According to GGA-PBEsol, Cu substituting for Rh in MgScRhZn (F-43m) (1 in 8) has a mean density of states in a window of roughly ±0.4 eV centred on EF of 0.577 states/eV per atom.
As measured, MnCo2Ge (Fm-3m) has an ordered moment of 3.25 μB (for Mn, XMCD). According to LDA+SOC, MnCo2Ge (Fm-3m) has a mean density of states in a window of roughly ±0.4 eV centred on EF of 0.544 states/eV per atom, a largest on-site spin moment of 2.940 Bohr magnetons and a max. abs. orbital moment on a single atom of 0.031 Bohr magnetons.
At the HSE level, aluminum substituting for platinum (AlPt) in Cu3Au-type MnPt₃ (1/24 substitution) shows a mean density of states in a window of roughly ±0.4 eV centred on EF of 0.454 states/eV per atom, a near-EF spin polarization of 5.88 % and a largest on-site spin moment of 4.366 Bohr magnetons.
According to DFT-LDA, a neutral Zn-on-Si antisite in CaZn2AlSi (I-4m2) (25-atom cell) has a mean density of states in a window of roughly ±0.4 eV centred on EF of 0.272 states/eV per atom.
At the MS-PBEl level, niobium substituting for hafnium (Nb_Hf) in VHf₂TaC₄ (R3̄m, No. 166) (1/8 substitution) shows a mean density of states in a window of roughly ±0.4 eV centred on EF of 0.333 states/eV per atom.
At the vdW-DF-C09 level, Mg₄Zn₃ (P6/mmm, No. 191) shows a mean density of states in a window of roughly ±0.4 eV centred on EF of 0.310 states/eV per atom.
At the GGA-PBEsol level, P substituting for B in AlB2-type YB2 (P6/mmm) (1 in 16) shows a mean density of states in a window of roughly ±0.4 eV centred on EF of 0.305 states/eV per atom.
At the optPBE-vdW level, a neutral indium vacancy (VIn) in BaAg₃In₄ (P4/mmm, No. 123) (simulation box of 32 atoms) shows a mean density of states in a window of roughly ±0.4 eV centred on EF of 0.458 states/eV per atom.
According to r²SCAN, silicon substituting for aluminum (SiAl) in HfGaAl₂ (I4/mmm, No. 139) (1/18 substitution) has a mean density of states in a window of roughly ±0.4 eV centred on EF of 0.260 states/eV per atom.
According to DFT-LDA, a neutral oxygen vacancy (VO) (site 2 of 2) in Cs₄O₅At (I4, No. 79) (simulation box of 30 atoms) (remark: doubtful: the average over energy may be far from the value at the Fermi level itself, and can even change the other way) has a mean density of states in a window of roughly ±0.4 eV centred on EF of 0.230 states/eV per atom.
At the r2SCAN+SOC level, Y₈GeSe₃S₃ (R3̄m, No. 166) shows a mean density of states in a window of roughly ±0.4 eV centred on EF of 0.405 states/eV per atom.
At the HSE level, a neutral titanium vacancy (VTi) in ZrTi₂AgN (P4/mmm, No. 123) (simulation box of 30 atoms) shows a mean density of states in a window of roughly ±0.4 eV centred on EF of 0.526 states/eV per atom.